Calculated properties

Measurements on ZnCu2GeS4 (I-42m) find a Debye temperature of 340 K (polycrystal, from elastic constants, from ultrasonic pulse-echo speeds of sound). We ran PET-OMat-S (machine-learned potential) on ZnCu₂GeS₄ [Aem2, #39] and found that its transverse speed of sound in a polycrystal is 2.821 km/s and its elastic Debye temperature is 351.1 K.
When Co₄Ti₃ [I4/mmm, #139] is calculated with PBEsol, the transverse speed of sound in a polycrystal is 3.061 km/s and the elastic Debye temperature is 439.1 K.